* tetragonal Ca2YSi4 in #115: DFT-r2SCAN total magnetic moment per atom 0.09 μB/atom
* rhombohedral LaSeBr in #166: r2SCAN+rVV10 total magnetic moment per atom 0.00 μB/atom
* monoclinic Cs2FeO3 in #15: r2SCAN+U calculated minimum direct band gap 0.95 eV
* tetragonal Pb(BF4)F in #129: DFT-r2SCAN total magnetic moment per atom 0.00 μB/atom
* triclinic NaCrBr3 in #2: r2SCAN+rVV10 largest local moment 3.53 μB, magnetic polarization J 0.00 T, ferromagnetic stabilization energy relative to the lowest competing magnetic order -1 meV per magnetic atom
* rhombohedral Bi2O3 in #166: DFT-PBE density 7.61 g/cm³, energy relative to the most stable decomposition products 224 meV per atom, cohesive energy 3.85 eV per atom; vs measured: Bi2O3 (P21/c): cohesive energy 1735.6 kJ/mol, or 3.5977 eV per atom (298 K, standard enthalpy of atomisation); Bi2O3 (bismite, P21/c): density 9 g/cm³
* trigonal Cs2RbCl3 in #164: DFT-r2SCAN electronic part of the relative permittivity at the r²SCAN level 2.71
* orthorhombic AuPO3 in #46: DFT-HSE06 total magnetic moment per atom 0.00 μB/atom
* BeFeO4 in I-4: DFT-PBE volume per atom 13.9 Å^3/atom
* triclinic Fe2GeO5 in #2: DFT-r2SCAN formation enthalpy -1.68 eV per atom
* rhombohedral Co2O3 in #167: DFT-r2SCAN density 6.54 g/cm³, energy relative to the most stable decomposition products -39 meV per atom, cohesive energy 4.92 eV per atom; vs measured: Co2O3 (phase not stated): density 5.18 g/cm³ (given as specific gravity)
* orthorhombic TaFeGe in #62: DFT-r2SCAN density 11.79 g/cm³, energy relative to the most stable decomposition products -18 meV per atom, cohesive energy 5.78 eV per atom, density of states at the Fermi level 0.44 per eV per atom
* monoclinic Mn7B8 in #8: DFT-PBE formation enthalpy -0.35 eV per atom
* Sr2VSeS4 in P-1: r2SCAN+rVV10 density 3.61 g/cm³, energy relative to the most stable decomposition products 39 meV per atom, cohesive energy 4.58 eV per atom
* Rb2NaInBr6 in Fm-3m: r2SCAN+rVV10 density 3.98 g/cm³, energy relative to the most stable decomposition products 20 meV per atom, cohesive energy 3.01 eV per atom
* rhombohedral Mn2VCl6 in #148: DFT-PBE formation enthalpy -1.16 eV per atom
* hexagonal Li4YCl5 in #194: DFT-r2SCAN bulk modulus B_0 39 GPa
* WCl3 in R-3, element: W: PBEsol+U+V (U and V by linear response) PBEsol+U+V max. site moment 1.83 μB
* rhombohedral CsPt2S3 in #166: HSEsol calculated energy gap 2.24 eV
* orthorhombic RhO(OH) in #31: PET-MAD, harmonic (on a structure that the potential relaxed and DFT didn't) minimum optical mode frequency at Γ from a machine-learning force field (MLFF, imaginary modes negative) 119 cm^-1, MLIP highest zone-center phonon frequency without the non-analytical correction 1509 cm^-1, minimum phonon frequency over cell-doubling q-points with a machine-learned interatomic potential (negative values denote imaginary frequencies) 56 cm^-1, frequency of the most unstable phonon mode with a machine-learned interatomic potential (negative, or 0 if all modes are stable) 0 cm^-1, maximum phonon frequency (machine-learning potential) 1556 cm^-1, average phonon frequency from a machine-learning interatomic potential 650 cm^-1
* monoclinic Cs2TlBr3 in #12: DFT-PBE volume per atom 46.2 Å^3/atom
* monoclinic NaAlP8 in #5: r2SCAN+rVV10 formation enthalpy -0.13 eV per atom
* V3O2F4 in P41212, transition: Curie: r2SCAN+rVV10 fit to orders, Monte Carlo Curie point from a fit to magnetic orderings 452 K
* orthorhombic CsCu2I3 in #63: DFT-r2SCAN volume per atom 35.7 Å^3/atom; vs measured: volume 34.94 Å³/atom (diffraction)
* trigonal Bi2Ge2TeSe4 in #164: HSE06+D3 calculated minimum direct band gap 0.91 eV, density 7.32 g/cm³
* EuPtCd2Ge in I4mm: DFT-r2SCAN formation enthalpy -0.58 eV per atom
* monoclinic CuMn2Ti2O6(OH)4 in #14: a study of an altermagnet's splitting in HSE06 (with r2SCAN's k-mesh correction) (remark: from a coarse k-mesh) average altermagnetic splitting ⟨ΔE⟩ from HSE06 0.051 eV
* zinc-blende MnSe in F-43m: DFT-HSE06 calculated energy gap 3.30 eV; vs measured: MnSe (F-43m): band gap 3.4 eV (film)
* Sr2CrVO6 in Fm-3m: DFT-r2SCAN calculated minimum direct band gap 0.77 eV
* NpNi2 in Fd-3m: DFT-r2SCAN total magnetic moment per atom 0.00 μB/atom; vs measured: saturation moment per atom 0.4 μB
* Be2I3Br in P2221: r2SCAN+rVV10 formation enthalpy -0.76 eV per atom
* triclinic SnS4 in #2: r2SCAN+rVV10 formation enthalpy -0.29 eV per atom